Calculated properties

At the DFT (PBEsol) level, Ga2MoTi3 (space group P4/mmm, tetragonal) shows a V/N of 15.4 A^3/atom.
At the DFT (PBEsol) level, AgAl2CaZn (space group Imm2, orthorhombic) shows a V/N of 19.6 A^3/atom.
According to mBEEF, AgCu2Sr (space group R-3m, rhombohedral) has a V/N of 22.0 A^3/atom.
At the DFT (PBEsol) level, WO3 (space group Pbcm) shows a formation energy per atom of -2.21 eV per atom. Experimentally, WO3 (monoclinic, P21/c) has a formation enthalpy of -842.7 kJ/mol (298 K).
According to LAK, B4ScV (space group P6/mmm, hexagonal) has a formation energy per atom of -0.85 eV per atom.
According to PET-OMat-S (machine-learned potential), Al2PSb (space group Pmc21) has a formation energy per atom of -0.34 eV per atom.
According to hybrid DFT (HSE06), Co2LaPb2Zr (space group P-3m1, trigonal) has a V/N of 21.6 A^3/atom.
According to DFT (PBEsol), L12 CrPt3 ((001) in-plane biaxial strain of +0.75%) has a lowest q = 0 optical phonon frequency ν_opt (minus sign if imaginary) of 120.1 cm^-1.
At the r2SCAN0 level, 2H-MoTe2 (space group P63/mmc) (-0.5% uniaxial strain along [1-100]) shows a theoretical minimum vertical band gap of 2.200 eV. Experimentally, unstrained MoTe2 (P63/mmc) has a smallest direct gap of 1.06 eV (spectroscopic ellipsometry).
According to DFT (PBEsol), CaMgSi (space group F-43m, cubic) has a formation energy per atom of -0.37 eV per atom.
According to HSEsol, CuMoNbTi (space group F-43m, cubic) has a lowest q = 0 optical phonon frequency ν_opt (minus sign if imaginary) of 181.2 cm^-1.
According to hybrid DFT (HSE06), HfS3Zn (space group R-3c, rhombohedral) has a compression modulus of 94 GPa.
At the SCAN+rVV10 level, ScGeTe3 (space group P-31m) shows a V/N of 31.2 A^3/atom.
At the HISS level, MnSnZn (space group P4/nmm, tetragonal) (remark: not the ground state) shows a near-Fermi-level density of states (DOS, window half-width ≈ 0.2 eV) of 0.272 states/eV per atom, a spin polarisation near the Fermi level of -8.38 % and a largest single-site spin moment (m_max) of 4.370 μ_B.
According to HISS, Cl6STl2 (space group Immm, orthorhombic) (constrained to the K2SCl6 lattice) has a lowest q = 0 optical phonon frequency ν_opt (minus sign if imaginary) of 29.66 cm^-1.
At the DFT (LDA) level, AsLa2Sb (space group R-3m, rhombohedral) shows a formation energy per atom of -1.39 eV per atom.
According to DFT (r2SCAN), Cs2SnS2O8 (space group R-3m) (remark: without LO-TO splitting) has a highest Γ-point phonon frequency of 1167 cm^-1.
At the hybrid DFT (HSE06) level, CaO6Sn2Sr (space group Imm2, orthorhombic) shows a theoretical minimum vertical band gap of 3.827 eV.
According to TM, CaLa2RuY (space group P4/mmm, tetragonal) (constrained to the SrLa2YRu lattice) has a near-Fermi-level density of states (DOS, window half-width ≈ 0.2 eV) of 1.083 states/eV per atom.
According to HISS, NiAs-type TiSe (space group P63/mmc) (+2% biaxial strain in the (11-20) plane, other dimensions held) has a lowest q = 0 optical phonon frequency ν_opt (minus sign if imaginary) of 166.8 cm^-1.
At the DFT (r2SCAN) level, AgSSeY (space group Cmm2, orthorhombic) shows a m_e* of 0.37 m₀.
At the HISS level, Cs2GaH4In (space group Amm2, orthorhombic) shows a theoretical minimum vertical band gap of 1.704 eV.
At the MACE-MPA-0 (machine-learned potential) level, MoFe2Rh (space group I4/mmm) shows a formation energy per atom of 0.05 eV per atom.
According to DFT (r2SCAN), Ge8MoW3 (space group Immm, orthorhombic) has a V/N of 15.1 A^3/atom.